{"compound": "ordered Mg₀.₂₅Cd₀.₅Zn₀.₂₅S(112̄0) slab", "space_group": "#156", "system": "8.0 Å thick film", "method": "HSE06@PBE", "electron affinity [eV]": 3.58}
{"compound": "γ-TaNO(001) slab", "system": "19.3 Å thick film", "method": "PBE", "ionization energy [eV]": 6.04}
{"compound": "WReO6", "space_group": "P4/mmm", "system": "neutral Cu interstitial, 32-atom cell, from the pure elements", "method": "PBE", "defect formation energy [eV]": 1.28}
{"compound": "Ca2SnO4", "space_group": "Pbam", "method": "PBE", "length of lattice vector a [Å]": 5.793, "b-axis length [Å]": 9.825, "unit-cell edge length c [Å]": 3.303, "measured": "a = 5.75, b = 9.699, c = 3.266 Å (orthorhombic Pb2PtO4-type, powder XRD, on the paper's own axes)"}
{"compound": "O1-cobalt dioxide", "system": "ultrathin sheet, number of layers: 5", "method": "PBE+D3(BJ)", "energy of cleavage [J m⁻²]": 0.34}
{"compound": "BiSbSeTe₂", "space_group": "#160", "method": "PBE+D3(BJ)", "remark": "doubtful: the gap is so narrow that the bands may be inverted", "orientationally averaged effective hole mass (harmonic average) [mₑ]": 0.088}
{"compound": "TiHf₃NbC₅", "space_group": "#8", "system": "V_Hf× defect (site 3 of 3), 30-site supercell", "method": "SCAN", "electronic DOS in a window of about ±0.4 eV centered on the Fermi energy [states/eV per atom]": 0.318}
{"compound": "silicon carbide(100) slab", "space_group": "#40", "system": "7.2 Å thick film", "method": "PBEsol", "work function φ [eV]": 4.65, "measured": "SiC (phase not stated): work function = 3.5 eV (apparent (Richardson) work function, thermionic emission)"}
{"compound": "AlBAs₂(112̄0) slab", "space_group": "#160", "system": "5.6 Å thick film", "method": "HSE06", "remark": "doubtful: the step to a band edge, which was taken from another method's bands, may not hold here", "work function φ [eV]": 5.31}
{"compound": "MoReS4", "space_group": "C2/m", "system": "sheet, 1 layer", "method": "LDA", "electronic DOS in a window of about ±0.2 eV centered on the Fermi energy [states/eV per atom]": 0.516}
{"compound": "ordered MgS₀.₅Te₀.₂₅Se₀.₂₅", "space_group": "#6", "method": "PBEsol", "electron band mass [mₑ]": 0.23}
{"compound": "tantalum arsenide(110) slab", "space_group": "#109", "system": "4.9 Å thick film", "method": "PBEsol", "γ_surf [J m⁻²]": 1.76}
{"compound": "ordered Mg₀.₈Zn₀.₂O", "system": "slab model of the (100) surface, approximately 9 Å thick, {211} in cubic notation, with copper replacing the outermost magnesium", "method": "PBEsol", "average nearest-neighbour interatomic distance [Å]": 1.973, "thickness excluding van der Waals radii [Å]": 7.545, "nearest-neighbour separation between a substitutional atom and the host film [Å]": 1.867}
{"compound": "KCoMnAs₂(100) slab", "space_group": "#119", "system": "3.8 Å thick film", "method": "PBEsol", "theoretical VBM–CBM gap [eV]": 0.00}
{"compound": "HfZr3N4", "space_group": "P-1", "method": "TPSS", "electronic DOS in a window of about ±0.4 eV centered on the Fermi energy [states/eV per atom]": 0.314}
{"compound": "SbTe₂I", "space_group": "#51", "system": "V_I× defect, 32-site supercell", "method": "r²SCAN", "average outward relaxation of the first-neighbor shell around the defect [Å]": -0.067, "maximum host-atom displacement [Å]": 0.256}